Rb₂AgRhCl₆ in Fm3̄m, #225 / HSEsol / volume per atom: 24.6 Å3/atom
Li(NH₃)Br in P2₁/m, #11 / r2SCAN+rVV10 / volume per atom: 12.4 Å3/atom
BaNdCuS3 in Cmcm / PBE / volume per atom: 24.7 Å3/atom
W3ReC3 in P63mc / r2SCAN+rVV10 / volume per atom: 11.0 Å3/atom
BaYFe3O7 in P312 / r²SCAN / volume per atom: 14.5 Å3/atom
proustite (Ag₃AsS₃) / r2SCAN+rVV10 / volume per atom: 20.9 Å3/atom [expt.: volume = 21.03 Å³/atom (300 K, diffraction)]
GaPO₄ in C2, #5 / PBE / volume per atom: 12.9 Å3/atom [expt.: GaPO4 (P3121): volume = 12.60 Å³/atom (173 K, diffraction)]
VWO₄ in C2/m, #12 / r2SCAN+rVV10 / volume per atom: 10.5 Å3/atom